Calculated properties

formula & symmetry & case & method & remark & result & measured \\
\hline
Sc₅Pd₄Zn & P4/mmm, no. 123 & - & r²SCAN+rVV10 & - & mean atomic volume 18 Å³/atom & - \\
BaRuV2O8 & P-3m1 & (10-10) surface, 4.8 Å film & r²SCAN+D3(BJ)-ATM & doubtful: it includes the strain energy of another functional's geometry & surface formation energy 1.5 J m-2 & - \\
Ba₂Cu₆P₃ & P-62m, no. 189 & - & r²SCAN & - & mean atomic volume 20 Å³/atom & - \\
Ti3Nb3Ge2Si & P-62m & - & r²SCAN+SOC & - & mean atomic volume 16 Å³/atom & - \\
Sr3RhIn3Sn2 & P31m & neutral In vacancy, 27-atom cell, from the pure elements & SevenNet-l3i5 (machine-learned potential) & - & ΔE_f 1.0 eV & - \\
GdTe₃ & Cmcm, no. 63 & two-dimensional (2D) nanosheet, 2 monolayers & rVV10 & - & mean distance to the closest neighbouring atom 3.179 Å; height difference Δz between the highest and lowest atoms 22.39 Å; average layer spacing d_avg 13.09 Å & - \\
Ga₄N₃As & Cm, no. 8 & (010) surface, 5.0 Å thick film & GGA-PBEsol & - & IP 5.4 eV & - \\
Ba₆Zn₂HgIn₃ & Immm, no. 71 & - & HSE & - & E_f -0.4 eV/atom & - \\
ordered HgS₀.₇₅Se₀.₂₅ & P3m1, no. 156 & - & GGA-PBEsol & - & lattice constant a 4.199 Å; lattice constant c 27.46 Å & - \\
NaAl₂TaO₆ & R-3, no. 148 & - & PBEsol0 & - & computed energy gap 6.9 eV & - \\
Pd₃Te & I-4, no. 82 & - & r²SCAN+SOC & - & E_f -0.2 eV/atom & - \\
Mn₂TiCrTe₆ & R3, no. 146 & Bi_Mn (next to 6 Te and 1 Ti), 1 out of 8 & r²SCAN & - & DOS within ~0.4 eV of E_F 0.472 states/eV per atom; electron spin polarization in an energy window around E_F 5.72 %; net μ_spin per cell 7.582 μ_B; largest on-site spin moment 4.288 μ_B & - \\
ThOPo & P4/nmm, no. 129 & two-dimensional (2D) nanosheet, 2 monolayers & HSE06+D3(BJ) & - & electron band mass 0.25 m₀ & - \\
AgIn₂Te₃I & Cm, no. 8 & (010) surface, 6.7 Å thick film & GGA-PBEsol & - & surface formation energy 0.4 J m-2 & - \\
IrCo₂Al & P4/mmm, no. 123 & (110) surface, 7.4 Å thick film & DFT-LDA & doubtful & DOS within ~0.2 eV of E_F 1.545 states/eV per atom & - \\
LaRuGe₃ & I4mm, no. 107 & neutral V_Ge (6-fold site), calculated in a cell of 25 atoms & r²SCAN & - & DOS within ~0.4 eV of E_F 0.454 states/eV per atom & - \\
NiSbO2 & C2221 & (110) surface, 8.8 Å film & r²SCAN & - & E_vac − E_F 3.6 eV & - \\
CaScCu₂Ge₂ & P-3m1, no. 164 & (11-20) surface, 6.3 Å thick film & GGA-PBEsol & - & E_vac − E_F 4.0 eV & - \\
CsRhSe₂ & R3m, no. 160 & (11-20) surface, 7.8 Å thick film & SCAN & - & IP 3.3 eV & - \\
FeAsO₄ & Pmn2₁, no. 31 & - & r²SCAN & not the ground state & largest on-site spin moment 4.156 μ_B & FeAsO4 (P21/c): ordered moment 4.01 μB (for Fe, 4.2 K, time-of-flight neutron powder diffraction) \\
L21 Rh₂CuSn & - & Pt_Rh, 1 out of 16 & PET-OMat-S (machine-learned potential) & - & substitution energy 0.0 eV & - \\
ScInTe2 & R3m & Bi substituting for Te (site 1 of 2), 1 in 14 & HISS & - & DOS within ~0.4 eV of E_F 0.095 states/eV per atom & - \\
Ru6CoAg & P4/mmm & Ni substituting for Co, 1 in 4 & r²SCAN & - & substitution energy 0.0 eV & - \\
Cs₂PtCl₂Br₂ & Pmm2, no. 25 & Te_Br, 1 out of 8 & HSE03 & - & computed width of the largest electronic gap close to E_F 1.212 eV; computed energy gap between occupied and unoccupied states 0.895 eV; net μ_spin per cell 1 μ_B; largest on-site spin moment 0.491 μ_B & - \\